At the DFT-PBEsol level, Ag1 Se2 Tl1 (space group R-3m, #166) shows a lowest zone-center optical phonon frequency (negative if imaginary) of 62.20 cm⁻¹.

At the DFT-HSE06 level, CsAg2ScP2O8 (space group P-3m1) shows a computed bandgap energy of 4.11 eV.

According to DFT-PBEsol, Ga1 Mg3 (space group Pm-3m, #221) has a computed bandgap energy of 0.00 eV.

According to DFT-r2SCAN, Ag2 S3 Se1 Y2 (space group Cm, #8) (remark: doubtful) has an electron effective mass m* of 0.87 m_0.

At the TM level, Ca1 Sn2 Te3 (space group P-3m1, #164) shows a V/N of 31.7 Å³ per atom.

According to PBEsol+D3(BJ), K2O (space group P42/mnm) has a V/N of 23.9 Å³ per atom. Measurements on K2O (Fm-3m) find a volume of 22.22 Å³/atom (diffraction).

At the AM05 level, Sr2Zn3CdO6 (space group C2) (remark: doubtful) shows a reciprocal of the direction-averaged inverse hole effective mass of 1.077 m_0.

According to DFT-r2SCAN, Ga1 Rh1 Sr1 (space group P4/nmm, #129) (-0.75% biaxial strain in the (001) plane) has an average DOS within approximately ±0.2 eV of the Fermi level of 0.255 states/eV per atom, an E(ε) − E(0) of 1.042 meV per atom and an average in-plane normal stress (+ tensile, − compressive) of -0.947 GPa.

According to DFT (LDA), Cs2La2ZnCdTe6 (space group Amm2) (remark: doubtful: it includes the strain energy of another functional's geometry) has a formation energy of -1.09 eV atom⁻¹.

At the DFT-PBEsol level, C3 Hf1 Si2 (space group P3m1, #156) shows a V/N of 12.0 Å³ per atom.

According to PET-MAD-S 1.6 (machine-learned potential), K5 Li1 O2 Po1 (space group P4/mmm, #123) has a Hill shear modulus of 11.48 GPa, an E_VRH of 29.41 GPa, a second-order elastic constant C11 of 44.97 GPa, a second-order elastic constant C12 of 9.08 GPa, a second-order elastic constant C13 of 14.62 GPa and a second-order elastic constant C33 of 35.36 GPa.

At the DFT-HSE06 level, Ga2 Sr1 Y1 (space group Amm2, #38) shows a computed bandgap energy of 0.00 eV.

According to DFT-PBEsol, B1 Ga5 Sb6 (space group Pmm2, #25) (remark: without LO-TO splitting) has a maximum zone-center phonon frequency (no LO-TO splitting) of 519 cm⁻¹.

At the r2SCAN-L level, Ru1 Si1 (space group Pnma, #62) shows a V/N of 13.6 Å³ per atom.

At the DFT-PBEsol level, S1 Ti1 (space group I4₁md, #109) (remark: without LO-TO splitting) shows a maximum zone-center phonon frequency (no LO-TO splitting) of 389 cm⁻¹.

According to DFT-PBEsol, Sc2O2Te (space group P-3m1) has a length of lattice vector a of 3.611 Å, a cell length c of 6.844 Å, a theoretical density of 5.360 g/cm3 and a mean nearest-neighbour distance of 2.284 Å.

According to DFT-PBEsol, C2 Si1 Zr1 (space group P3m1, #156) (remark: doubtful) has a static dielectric constant ε_0 of 22.4.

According to MGGAC, Al2 Ga2 In1 N5 (space group Imm2, #44) has an electron effective mass m* of 0.23 m_0.

At the DFT-HSE06 level, Ag4 Al1 Sc1 (space group F-43m, #216) shows a Hill shear modulus of 40.24 GPa, an E_VRH of 105.5 GPa, a second-order elastic constant C11 of 133.6 GPa, a second-order elastic constant C12 of 72.38 GPa, a second-order elastic constant C44 of 48.32 GPa and a Poisson's ratio (Hill) of 0.310.

According to r2SCAN+SOC, Hf1 In2 N3 (space group P-3m1, #164) has a V/N of 12.6 Å³ per atom.

According to DFT-HSE06, Pb2 S1 Se1 (space group P-4m2, #115) (remark: doubtful) has an electron effective mass m* of 0.48 m_0.

According to MACE-MPA-0 (machine-learned potential), Al1 Li1 Pt1 Ti1 (space group F-43m, #216) has a V/N of 14.5 Å³ per atom.

At the DFT-PBEsol level, In3 Ni1 Se6 V2 (space group P-62m, #189) shows a formation energy of -0.38 eV atom⁻¹.

At the rev-vdW-DF2 level, O6 Sn1 Sr1 Te1 (space group P312, #149) shows a computed bandgap energy of 2.79 eV.

According to DFT-PBEsol, TaWTi2Si4 (space group Pmm2) has an average DOS within approximately ±0.2 eV of the Fermi level of 0.460 states/eV per atom.

According to r2SCAN+SOC, Mg1 Ni1 O2 (space group Pmmm, #47) (-4.5% uniaxial strain along [001]) has a magnetization M of 0.00 μ_B/atom.

At the DFT-r2SCAN level, Al1 Pd3 Pt4 (space group I4/mmm, #139) shows a length of lattice vector a of 3.905 Å, a cell length c of 15.58 Å, a theoretical density of 15.76 g/cm3 and a mean nearest-neighbour distance of 2.722 Å.

At the DFT-r2SCAN level, CaLa2VO6 (space group R-3) shows a lowest zone-center optical phonon frequency (negative if imaginary) of 66.95 cm⁻¹.

According to optB88-vdW, Ga2 Pb1 S2 Se2 (space group Cccm, #66) has a formation energy of -0.71 eV atom⁻¹.

According to EAM (force field), Co3Cu (space group I4/mmm) (remark: without LO-TO splitting) has a maximum zone-center phonon frequency (no LO-TO splitting) of 309 cm⁻¹.

According to DFT-PBEsol, Pb2 S3 Sr1 (space group P-3m1, #164) has an electron effective mass m* of 0.22 m_0.

At the DFT (LDA) level, Al3 B1 Ga1 P5 (space group R3m, #160) shows an electron effective mass m* of 0.23 m_0.